Compound, Space group, Case, Method, Remark, Computed band gap Eg [eV], measured
C2 Cr1 N4 Nb4 V1, Cm, -, AM05, -, 0.00, -
Ca4 Ga1 Sn1, P4/mmm, -, LDA (VWN), -, 0.00, -
Ga1 In3 P4, Pm, -, r2SCANh, -, 1.57, "In0.75Ga0.25P (P63mc): band gap = 1.6 eV (nanostructure, 10 K, photoluminescence assigned to band-to-band emission)"
Ga1 Ge3 Hf2, R-3m, -, HSE, -, 0.00, -
Mg5OSe4, I-4m2, -, optB86b-vdW, -, 2.52, -
Ca2Ag2SeTeF2, P4mm, -, HSE, -, 1.68, -
Li3 S1 Se3 Ta1, Cm, -, r²SCAN, -, 2.60, -
As5 In8 P1 Sb2, R3m, -, SCAN, -, 0.00, -
silicon carbide (SiC), C2/m, uniaxially strained by -3.6% along [100], GFN1-xTB (tight binding), -, 0.65, unstrained SiC (phase not stated): band gap = 2.9 eV
Ag7 Sn1, Fm-3m, biaxially strained by +1.5% in the (111) plane, HSE, -, 0.00, -
S2 Se2 Sn5 Te1, R3m, biaxially strained by -1.2% in the (10-10) plane, LDA, doubtful: the cell's symmetry or starting geometry may have kept it from a lower structure, 0.00, -
Ca1 Ge2 O5, P-1, biaxially strained by +2% in the (100) plane, HSE, -, 4.25, -